monoclinic Cl6GeZn [C2, No. 5] by r2SCAN+D3(BJ) => mean layer spacing 5.788 Å
rhombohedral As2SrZr [R-3m, No. 166] by PBEsol => electronic DOS in a window of about ±0.4 eV centered on the Fermi energy 0.204 states/eV per atom
cubic zirconium nitride(001), 4.6 Å thick film by PBE => work function 2.58 eV; vs experiment: ZrN (Fm-3m): work function = 3.9 eV
rhombohedral AgPd3Zn4 [R-3m, No. 166] by PBEsol => average volume per atom 14.4 Å^3/atom
monoclinic GeSbScSe3Te [Pm, No. 6] by rev-vdW-DF2 => mean bond length at the Te site for 3-fold coordination 2.874 Å, mean bond length at the Se site for 3-fold coordination 2.728 Å
Sb2SeTe2 [R3m], sheet, 2 layers by PBE+D4 => calculated band-gap energy 0.38 eV; vs experiment: bulk Sb2SeTe2 (alloy, R-3m): band gap = 0.38 eV (4.2 K, infrared transmission)
iron rhodium, (110) slab, around 8 angstroms thick, outermost iron swapped out for titanium by PBE => net spin moment 0.88 Bohr magnetons per atom
monoclinic ordered Sn0.5Ge0.5Sb2Se4 [Cm, No. 8] by PBE+D3(BJ) => average volume per atom 25.9 Å^3/atom